Formula; Symmetry; Case; Theory; Result; experiment
SrTiO2; R3m; -; r²SCAN; computed bandgap 0.0 eV; -
MgZn3O4; P3m1; +1% (0001) biaxial strain; r²SCAN; computed bandgap 1.7 eV; MgZn3O4 (alloy, P63mc): band gap 3.83 eV (film, optical absorption)
Fe3Co2Ni; P4/mmm; -1.2% (001) biaxial strain; r²SCAN; "N(E) within ~0.2 eV of EF 0.824 states/eV per atom; spin polarisation in the vicinity of the Fermi level -66.45 %; maximum spin magnetic moment on a single atom 3.012 Bohr magnetons"; -
AuAgTe4; P2/c; -; PBEsol; "distance from silver to the closest atom in its first coordination shell 2.735 Å; longest Ag–X distance (X = first-shell neighbor) 3.102 Å"; -
TiSi3O8; R-3m; R-3m-ordered, unlike-pair fraction 38%; rigid-ion Morse (force field); energy relative to the R3m ordering with 50% unlike pairs -1.904 meV per atom; -
LiMoP2O8; P2_1/c; -; WC; maximum spin magnetic moment on a single atom 0.799 Bohr magnetons; -
InGaScAlO6; Cm; -; PBEsol; electron band mass 0.34 m0; -
V9GaGe2; Pmmm; -; PBE; maximum spin magnetic moment on a single atom 0.200 Bohr magnetons; -